Simulation summary

V4W [R-3m], P = 12 GPa by DFT-LDA => atomic volume 12.5 Å^3/atom
Ag4TiTe4 [I-42m] by PET-OMAD-S+D3(BJ) (machine-learned potential) => atomic volume 27.0 Å^3/atom
Zn4Sn3GeN8 [P1] by PBEsol+D3 => atomic volume 12.9 Å^3/atom
Hg6S3Se2Te [R3m] by GGA-PBEsol => atomic volume 27.9 Å^3/atom
MgCu2S2 [P-3m1] by mBEEF => atomic volume 15.4 Å^3/atom
gamma′-GaSe, (0001) plane strained biaxially by -3% by r2SCAN+D3(BJ) => atomic volume 23.5 Å^3/atom; vs experiment: unstrained GaSe (P63/mmc): volume 24.13 Å³/atom (diffraction)
InScAu2Si2 [P-6m2] by DFT-LDA => atomic volume 17.5 Å^3/atom
AgCu5 [P4/mmm] by HSE06 hybrid DFT => atomic volume 13.0 Å^3/atom